formula; space group; system; expt.; theory; remark; result
MnCo3; Pm-3m, No. 221; -; -; SCAN; doubtful: it includes the strain energy of another functional's geometry; formation energy 0.1 eV per atom
ordered Ga0.5Al0.5Sb; R3m, No. 160; (11-20) face, 4.3 Å thick film; -; PBE+D3; -; ionization energy 5.0 eV
SrCu2N2; P2/m, No. 10; -; -; r2SCAN; -; minimum optical phonon frequency ω_min at the Γ point (imaginary modes negative) 71.41 cm-1
In2Si2O7; C2/m; neutral Si vacancy, 33-atom cell, from the pure elements; -; SevenNet-l3i5+D3(BJ) (machine-learned potential); -; energy of formation 15.0 eV
Mg4SnPbP4; I-42m, No. 121; -; -; PBE; -; "electronic density of states near the Fermi level (within about 0.4 eV) 0.417 states/eV per atom; frequency of the highest optical mode at Γ in the computed cell 260.1 cm-1"
β-PdCu; -; (110) face, 8.5 Å thick film; bulk PdCu (Pm-3m): band gap = 0 eV (metallic, no gap); LDA; -; calculated bandgap 0.0 eV
HfNi2Si2; I4/mmm, No. 139; point defect V_Hf^×, 25 atoms per supercell; -; PBEsol; -; electronic density of states near the Fermi level (within about 0.4 eV) 0.588 states/eV per atom
lithium aluminum disulfide; R3m, No. 160; (11-20) face, 7.6 Å thick film; -; HSE06@PBE; -; EA 3.2 eV
δ-Al3Ni2; P-3m1, No. 164; point defect V_Ni^×, 30 atoms per supercell; -; PBE; -; electronic density of states near the Fermi level (within about 0.4 eV) 0.307 states/eV per atom
ordered In0.75Ga0.25As; P1, No. 1; point defect As_In^× (site 1 of 3), 32 atoms per supercell; -; PBEsol; -; "mean radial displacement of the defect's first coordination shell (positive outward) -0.029 Å; largest displacement of a host atom 0.066 Å"
In3GaAl4P6As2; Pm; -; -; PBEsol; doubtful; average electron effective mass 0.33 m_0
SnSSe; P-3m1, No. 164; point defect Ta_Sn, doped with 25% tantalum, biaxially strained by -0.8% in the ordered crystal's own (0001) plane; -; LDA; doubtful; "net spin magnetisation per cell 0.465 μ_B; largest atomic spin magnetic moment 0.338 μ_B"